Simulation summary

cubic barium zirconate (Pm-3m) by r2SCAN meta-GGA -> volume 15 Å3/atom [observed: volume 14.73 Å³/atom (diffraction)]
TiNbMn2 (Fm-3m) by r2SCAN meta-GGA -> volume 14 Å3/atom
LiScVO4 (Cmcm) by r2SCAN meta-GGA -> D_calc 3.53 g/cc, signed distance to the hull of all other phases (positive above) 95 meV atom⁻¹, cohesive energy 6.05 eV per atom
Ba3Ru2O7 (I4/mmm) by r2SCAN meta-GGA -> ΔEf -2.2 eV per atom
K4CaTi4Te9 (P3m1) by r2SCAN meta-GGA -> ΔEf -1.1 eV per atom
Pt2ZrSe4 (R-3m) by r2SCAN+rVV10 -> net magnetic moment μ 0.0 μ_B/atom
MgIn (P4/mmm), treated as non-magnetic by r2SCAN meta-GGA -> ΔEf -0.1 eV per atom
HfCo3 (Cmcm) by r2SCAN meta-GGA (remark: the magnetic order is undecided) -> net magnetic moment μ 0.8 μ_B/atom [observed: HfCo3 (C15, Fd-3m): saturation moment per atom 0.09 μB]
Cu5FeSc2Ga3AlO13 (P3m1) by r2SCAN+U -> site magnetic moment (max.) 4.01 μ_B, magnetic energy difference ΔE = E_other − EFM (lowest-energy other order) -9 meV per magnetic atom
Sc2MoFe3 (R-3m) by r2SCAN meta-GGA -> D_calc 6.35 g/cc, signed distance to the hull of all other phases (positive above) 58 meV atom⁻¹, cohesive energy 4.68 eV per atom, DOS at the Fermi level 0.83 per eV per atom
Cu2HfO4 (I4_1/a) by r2SCAN+rVV10 -> ΔEf -2.1 eV per atom
RbKBa5MgFe4W2O19 (P6_3mc) by r2SCAN meta-GGA -> site magnetic moment (max.) 3.73 μ_B, saturation magnetization 0.00 T, magnetic energy difference ΔE = E_other − EFM (lowest-energy other order) -436 meV per magnetic atom
ZrAuTl (F-43m) by the relaxation of a second structure type (r2SCAN) -> change in DFT band gap on transformation to the ZrBeSi-type structure -0.45 eV, volume change on transformation to the ZrBeSi-type structure -8.5 %
GaTiTaO6 (P4_2nm) by r2SCANh -> volume 11 Å3/atom
NaSbN2 (Pna21) by r2SCAN meta-GGA -> volume 16 Å3/atom
Pd2Pt2In(010) surface (C2/c) by r2SCAN meta-GGA -> WF 5.1 eV
Fe8Si(10-10) surface (R-3) by r2SCAN meta-GGA -> WF 4.8 eV
Ag3RhHfO5 (P-1) by r2SCAN meta-GGA -> D_calc 8.10 g/cc, signed distance to the hull of all other phases (positive above) 44 meV atom⁻¹, cohesive energy 4.90 eV per atom
Mo2Si2O7 (Fdd2) by r2SCAN+U -> net magnetic moment μ 0.0 μ_B/atom
rubidium hexaiodotellurate (Fm-3m) by r2SCAN+rVV10 -> net magnetic moment μ 0.0 μ_B/atom
VPd2 (Immm), double counting: fixed, bands: r2scan, kelvin: 600 by r2SCAN+DMFT at 600 K with a fixed double counting, paramagnetic -> charge gap of the paramagnetic DMFT solution 0.0 eV, correlation-induced mass enhancement calculated with DMFT 1.41, maximum persistent local magnetic moment along one axis in the paramagnetic state (DMFT) 0.53 μ_B, maximum instantaneous local moment along a single axis (DMFT) 2.03 μ_B
Al2Ge3N4 (P2_1) by PET-MAD, harmonic, on a structure that the potential relaxed and DFT didn't -> lowest Γ-point optical phonon frequency from a machine-learned potential (negative if imaginary) 42 cm⁻¹, ML-potential frequency of the top Gamma-point phonon excluding the LO shift 845 cm⁻¹, MLIP-predicted frequency of the softest cell-doubling mode (negative for an unstable mode) 22 cm⁻¹, imaginary soft-mode frequency from an ML potential (most negative value, 0 if none) 0 cm⁻¹, maximum phonon frequency (machine-learning potential) 851 cm⁻¹, ⟨ωph⟩ (ML potential) 432 cm⁻¹
Ge3Se4 (P-1) by r2SCAN meta-GGA -> calculated energy band gap 1.8 eV
ScTa2Mo2Co10Zn5 (I4/mmm) by r2SCAN meta-GGA -> D_calc 9.80 g/cc, signed distance to the hull of all other phases (positive above) 35 meV atom⁻¹, cohesive energy 4.41 eV per atom, DOS at the Fermi level 0.30 per eV per atom